First-principles data

Measurements on Cu3As (P-3c1) find a volume of 13.48 Å³/atom (diffraction). When β-domeykite (copper(I) arsenide) (No. 185) is calculated with r2SCAN, the volume is 13 Å³ per atom.

When K₆MnSe₄ (No. 186) is calculated with r2SCAN+rVV10, the density is 2.84 g/cm³, the energy above competing phases is -18 meV/atom and the cohesive energy is 3.11 eV/atom.

When Sr₂ZnWO₆ (strontium zinc tungstate) (No. 14) is calculated with HSE06, the computed band gap is 4.6 eV.

We ran LDA on the (111) surface of LaGaN (P4/nmm) and found that its surface energy is 0.9 J/m².

When the (001) Ir₈ZnGa₅As surface (No. 99) is calculated with r2SCAN, the surface energy is 1.6 J/m².

We ran r2SCAN+rVV10 on YAgTe₂ (No. 113) and found that its bulk modulus is 47 GPa.

When the (10-13) Ti₂Re₃Al surface (No. 194) is calculated with r2SCAN, the surface energy is 2.8 J/m².

We ran r2SCAN on the (101) ScPtGe surface (No. 62) and found that its work function is 3.7 eV.

When the (100) ZrSnS₃ surface (No. 62) is calculated with r2SCAN+rVV10, the surface energy is 0.3 J/m².

We ran r2SCAN on Hf₃Nb₂Sb₃ (No. 123) and found that its bulk modulus is 122 GPa.

We ran PBEsol on Mo₃CoPt₂ (No. 51) and found that its density is 14.43 g/cm³, its energy above competing phases is 21 meV/atom and its states at Fermi level is 0.60 per eV per atom.

We ran r2SCAN on Mg₆In₂N (No. 123) and found that its energy of formation is -0.3 eV per atom.